{"formula": "Ca2In3", "sg": "No. 43", "xc": "r2SCAN", "unit cell dimension a [angstrom]": 11.01, "lattice parameter b [angstrom]": 16.02, "lattice parameter c [angstrom]": 6.418, "ρ_calc [g cm⁻³]": 4.981, "mean nearest-neighbour distance [angstrom]": 3.076, "shortest interatomic contact [angstrom]": 2.961}
{"formula": "Ti4AlSb", "sg": "No. 12", "case": "(110) slab, 13.6-Å-thick slab", "xc": "HSE06", "remark": "doubtful: it includes the strain energy of another functional's geometry", "γ_surf [J/m^2]": 2.11}
{"formula": "silver thioarsenate", "sg": "No. 121", "case": "(100) slab, 14.1-Å-thick slab", "xc": "r²SCAN+D3(BJ)-ATM", "ionization potential [eV]": 6.10}
{"formula": "IrRh2", "sg": "I41/amd", "xc": "optB88-vdW", "DOS within ~0.4 eV of EF [states/eV per atom]": 1.254}
{"formula": "Ba3Pd4Zn4", "sg": "No. 217", "xc": "LDA", "DOS within ~0.4 eV of EF [states/eV per atom]": 0.566}
{"formula": "Ti2RhNiSb2", "sg": "No. 160", "case": "(11-20) slab, 4.2-Å-thick slab", "xc": "PBEsol+DMFT", "maximum long-time d-shell magnetic moment in the paramagnetic phase [μB]": 0.411, "maximum instantaneous local moment of a d shell [μB]": 1.660, "quasiparticle mass enhancement": 1.308}
{"formula": "BeCu2I4", "sg": "No. 121", "case": "Zn substitutional on Cu, on 1 of 10 sublattice sites", "xc": "SOGGA", "computed largest Eg near the Fermi energy [eV]": 1.242, "computed ε(lowest unoccupied) − ε(highest occupied) [eV]": 0.026}
{"formula": "calcium tungstate", "sg": "No. 88", "case": "Mn substitutional on W, 25% Mn doping", "xc": "HISS", "computed largest Eg near the Fermi energy [eV]": 3.099, "computed ε(lowest unoccupied) − ε(highest occupied) [eV]": 3.099, "total spin moment ms of the cell [μB]": 1, "largest single-site spin moment (m_max) [μB]": 0.888}
{"formula": "Y2Co12P7", "sg": "No. 174", "xc": "r2SCAN", "unit cell dimension a [angstrom]": 8.903, "lattice parameter c [angstrom]": 3.633, "observed": "a = 9.055 Å (powder X-ray diffraction)"}
{"formula": "copper metasilicate", "sg": "No. 51", "case": "Cr substitutional on Cu, on 1 of 6 sublattice sites", "xc": "r²SCAN+rVV10", "remark": "not the ground state", "total spin moment ms of the cell [μB]": 7, "largest single-site spin moment (m_max) [μB]": 2.503}
{"formula": "Cd5SSe2Te2", "sg": "Cm", "case": "(010) surface, 6.6 Å film", "xc": "HSE06", "mean nearest-neighbour distance [angstrom]": 2.608, "film thickness t from the outermost nuclear positions [angstrom]": 5.045, "shortest interatomic contact [angstrom]": 2.476}
{"formula": "zinc oxide", "sg": "No. 87", "xc": "r2SCAN", "volume per atom [Å^3/atom]": 14.1, "observed": "ZnO (P63mc): volume = 11.80 Å³/atom (diffraction)"}
{"formula": "AuAg2S2", "sg": "I4/mmm", "case": "(101) surface, 3.6 Å film", "xc": "r2SCAN", "DOS within ~0.2 eV of EF [states/eV per atom]": 0.284}
{"formula": "silicon carbide", "sg": "No. 160", "case": "nanosheet, 1L", "xc": "HSE06", "ionization potential [eV]": 5.50, "observed": "SiC (cubic, F-43m): ionisation energy = 7 eV (photoemission threshold)"}
{"formula": "Mg8Si3Ge", "sg": "Pm-3m", "xc": "PET-OMat-S (machine-learned potential)", "volume per atom [Å^3/atom]": 21.6}
{"formula": "TiSiC2", "sg": "P-4m2", "case": "neutral H interstitial, 32-atom cell", "xc": "HSE06", "computed largest Eg near the Fermi energy [eV]": 1.666, "computed ε(lowest unoccupied) − ε(highest occupied) [eV]": 0.000}
{"formula": "hafnium germanate", "sg": "No. 18", "case": "(010) slab, 10.0-Å-thick slab", "xc": "r²SCAN+rVV10", "remark": "doubtful: it includes the strain energy of another functional's geometry", "γ_surf [J/m^2]": 1.64}
{"formula": "MgRh3In2", "sg": "P4/mmm", "case": "(110) surface, 9.0 Å film", "xc": "HSE06", "computed Eg [eV]": 0.00}
{"formula": "TaNbWAl9", "sg": "No. 42", "case": "Zn substitutional on Al (next to 8 Al, 2 Nb, 1 Ta and 1 W), on 1 of 27 sublattice sites", "xc": "PET-OMAD-S (machine-learned potential)", "substitution energy [eV]": 0.10}
{"formula": "LaCrSe3", "sg": "No. 62", "case": "(010) slab, 5.9-Å-thick slab", "xc": "PBEsol", "mean nearest-neighbour distance [angstrom]": 2.510, "film thickness t from the outermost nuclear positions [angstrom]": 5.783, "shortest interatomic contact [angstrom]": 2.358}
{"formula": "VWCr2", "sg": "No. 225", "case": "neutral vanadium vacancy, 32-atom supercell", "xc": "OFR2", "DOS within ~0.4 eV of EF [states/eV per atom]": 0.827}
{"formula": "HfAuAg", "sg": "No. 129", "xc": "TM", "DOS within ~0.2 eV of EF [states/eV per atom]": 0.479}
{"formula": "Zr3CoGe2", "sg": "Pnma", "case": "(100) surface, 10.6 Å film", "xc": "HSEsol", "DOS within ~0.2 eV of EF [states/eV per atom]": 0.477}
{"formula": "Sn2Ge8SeS5Te4", "sg": "No. 38", "xc": "PET-MAD-S 1.6 (machine-learned potential)", "volume per atom [Å^3/atom]": 24.9}
{"formula": "InAl2NP2", "sg": "No. 119", "xc": "PBEsol", "bulk modulus K [GPa]": 98}
{"formula": "GeSeTe", "sg": "No. 11", "case": "nanosheet, 1L", "xc": "optPBE-vdW", "ionization potential [eV]": 4.73}
{"formula": "Sc2Pd2Sn", "sg": "No. 127", "xc": "PBEsol", "heat of formation [eV atom⁻¹]": -0.91}
{"formula": "BaSrCa2Sb2O", "sg": "No. 44", "xc": "r2SCAN", "S-wave velocity of the polycrystalline material [km s⁻¹]": 2.362, "Debye temperature (elastic) [K]": 250.8}
{"formula": "CdHgSSe", "sg": "No. 156", "xc": "PBEsol+D3(BJ)", "heat of formation [eV atom⁻¹]": -0.36}
{"formula": "Mg3Pt12Au", "sg": "No. 123", "case": "Li substitutional on Mg (site 1 of 2), on 1 of 6 sublattice sites", "xc": "r²SCAN+D3(BJ)+SOC", "remark": "doubtful: it includes the strain energy of another functional's geometry", "substitution energy [eV]": 0.83}
{"formula": "InGaSe3", "sg": "No. 11", "case": "nanosheet, 2 monolayers", "xc": "rVV10", "mean nearest-neighbour distance [angstrom]": 2.516, "thickness excluding van der Waals radii [angstrom]": 7.910, "average interlayer spacing [angstrom]": 4.920}
{"formula": "ZrTiN", "sg": "No. 59", "xc": "r²SCAN+SOC", "DOS within ~0.2 eV of EF [states/eV per atom]": 0.676}